Simulation summary

formula & space group & case & functional & result & experimental value \\
\hline
Cu2CdSiTe2S2 & C2 & temperature: 300, mass of: S, mass: 127.6 & Boltzmann equation in r²SCAN, with S's mass set to 127.6 & off-diagonal share of the phonon thermal conductivity at room temperature from r2SCAN Boltzmann transport with one atomic species assigned a different mass 2.87 %; Γ$_{4ph}$/Γ$_{total}$ of heat-carrying phonons at room temperature (r2SCAN, BTE, mass of one element changed) 13.4 %; mean free path Λ$_{50}$ at which the normalized cumulative κ$_{lat}$ reaches 0.5 (r²SCAN BTE, one element's mass modified, T = 300 K) 92.9 nm; r2SCAN phonon thermal conductivity in the a direction at room temperature from Boltzmann transport theory with one element's mass artificially altered 3.17 W/(m·K); κ$_{l}$,b (300 K, BTE, r2SCAN, mass substitution on one element) 3.48 W/(m·K); κ$_{ph}$ ∥ c (300 K, phonon BTE, DFT-r2SCAN, modified mass for one element) 3.72 W/(m·K) & - \\
AgGaTe$_{3}$Zn(51$\bar{2}$) surface & Cm & - & r2SCAN meta-GGA & surface energy 0.29 J/m2 & - \\
orthorhombic MgN$_{2}$Si & - & - & Meep, on r²SCAN with the gap of HSE06 & efficiency η of a metalens zone (λ = 633 nm) 25 % & - \\
Au$_{3}$Nb & P4/mmm & - & r²SCAN+rVV10 & shear modulus of elasticity 45 GPa; Young's modulus 124 GPa & - \\
half-Heusler FeNbSb & - & - & r2SCAN meta-GGA & volumetric mass density 8.64 g/cc; E$_{hull}$ (compound itself excluded from the hull) -19 meV per atom; cohesive energy 4.80 eV/atom & - \\
KTiPSe5 & C2/m & - & strained cells' levels (r²SCAN, without spin-orbit coupling) & hole deformation potential 0.9 eV & - \\
CGaK$_{2}$O$_{7}$P & P2$_{1}$/m & - & HSE06 hybrid DFT & calculated smallest direct band-gap energy E$_{g}$,dir 6.00 eV & - \\
LiNbRb$_{2}$S$_{4}$ & Fddd & - & r²SCAN+rVV10 & magnetic moment per atom 0.00 μB/atom & - \\
AuGd(010) surface & Cmcm & - & r2SCAN meta-GGA & workfunction 3.17 eV & - \\
BaGa$_{3}$Sn & I4mm & - & r²SCAN+rVV10 & formation energy per atom -0.49 eV/atom & - \\
In$_{2}$Rh$_{6}$Si & Fm$\bar{3}$m & - & Meep, on r²SCAN & wire-grid polarizer extinction ratio at 365 nm 23.3 dB; 365 nm transmittance as a wire-grid polarizer 65 % & - \\
KTe$_{2}$Y & R$\bar{3}$m & - & AMSET without the carriers' screening of phonons (r²SCAN's bands fitted to HSE06's, with spin-orbit coupling) & AMSET-calculated electron mobility μ$_{e}$ at 600 K 12 cm²/(V s); AMSET-calculated power factor (PF) at 600 K, maximised over electron concentration 10.8 μW/(cm K²); S (AMSET, n$_{e}$ = 10¹⁹ cm⁻³, T = 600 K) -423 uV/K; maximum figure of merit zT under electron doping at 600 K using an assumed lattice thermal conductivity 0.46; μ$_{e}$ (AMSET, 600 K, second-best axis) 15 cm²/(V s); intrinsic electron–polar-phonon scattering rate at 600 K 279.6 per ps & - \\
CuMg2InS4 & I-42m & - & r2SCAN meta-GGA & max. principal κ$_{L}$ (300 K, BTE, r2SCAN) 8.88 W/(m·K); relative increase in r²SCAN κ$_{lat}$ at room temperature on removing phonon-isotope scattering 0.83 % & - \\
Co2TiGe & Fm-3m & (331) surface & r2SCAN meta-GGA & workfunction 3.90 eV & - \\
ScNbNi2Ge2 & R3m & - & r2SCAN meta-GGA & average volume per atom 15.9 Å³/atom & - \\
B$_{12}$Zr & Fm$\bar{3}$m & - & r2SCAN meta-GGA & ρ(300 K) for 8 nm × 8 nm wire (r2SCAN, SOC-corrected where applicable) 29.1 μΩ·cm; electron Drude lifetime τ$_{D}$ at room temperature from r2SCAN, with spin–orbit correction if any 5.6 fs; phonon contribution to the electrical resistivity at 77 K (Ziman formula) 3.22 μΩ·cm; ω$_{p}$ (r2SCAN + SOC correction, if any) 6.63 eV; d ln ρ$_{e}$-ph/dT at room temperature (r2SCAN, SOC-corrected where applicable) 0.392 % per K; resistivity anisotropy ρ$_{max}$/ρ$_{min}$ (r2SCAN, with any spin-orbit correction) 1.00 & - \\
Fe$_{3}$Ni$_{5}$ & Cmmm & - & r2SCAN meta-GGA & magnetic moment per atom 1.55 μB/atom & - \\
GaO$_{6}$Y$_{3}$ & Cmc2$_{1}$ & - & r²SCAN, Reuss's bound at 300 K & B$_{R}$ (300 K, r2SCAN) 142.8 GPa & - \\
BaBi2O6 & P-31m & bands: hse06, direction: fastest, kelvin: 300, field: 100, length: 50 & ensemble Monte Carlo (on r²SCAN's valleys corrected by HSE06) & maximum of the electron velocity–field curve 1.51 10⁷ cm/s; field required for 90% of maximum electron velocity 360 kV/cm; v$_{drift}$ (electrons, F = 100 kV/cm) 0.64 10⁷ cm/s; ensemble-averaged electron energy at a field strength of 100 kV/cm 0.051 eV; transient electron drift velocity averaged over the initial 50 nm at 100 kV/cm 0.62 10⁷ cm/s; MC-simulated electron mobility μ$_{n}$ along the applied field 79 cm²/(V s) & - \\
Ca$_{2}$Ge & Fm$\bar{3}$m & - & r²SCAN+rVV10 & magnetic moment per atom 0.00 μB/atom & - \\
BaLu$_{2}$O$_{4}$ & Pnma & - & PBE0 & static dielectric constant 17.2 & - \\
Pd$_{3}$S$_{4}$Y & Pm$\bar{3}$n & - & anisotropic Eliashberg theory in r²SCAN & anisotropic Migdal–Eliashberg critical temperature T$_{c}$ calculated with r²SCAN 2.3 K & - \\
Cu$_{4}$GdIn & F$\bar{4}$3m & - & r²SCAN, with independent particles & k$_{film}$(365 nm) 2.76; n$_{film}$(365 nm) 1.82 & - \\
O$_{7}$Sc$_{2}$Si$_{2}$ & P2$_{1}$/c & - & r2SCAN meta-GGA & lattice thermal conductivity κ$_{a}$ at room temperature from r2SCAN BTE calculations 7.99 W/(m·K); κ$_{ph}$(300 K) parallel to b from the Peierls–Boltzmann equation at the r²SCAN level 7.46 W/(m·K); c-axis κ$_{lat}$ at room temperature from first-principles Boltzmann transport (r²SCAN) 8.20 W/(m·K); phonon MFP at 50% of cumulative κ$_{L}$ at room temperature from the Boltzmann transport equation with r2SCAN 53.5 nm; direction-averaged phonon thermal conductivity of the isotopically pure crystal at room temperature from the Boltzmann transport equation with r2SCAN 7.94 W/(m·K); four-phonon contribution to the total scattering rate of heat-carrying phonons at room temperature (BTE, r2SCAN) 9.0 % & O7Sc2Si2 (C2/m): thermal conductivity 9.3 W/(m K) (polycrystal, 295 K, steady-state thermoreflectance) \\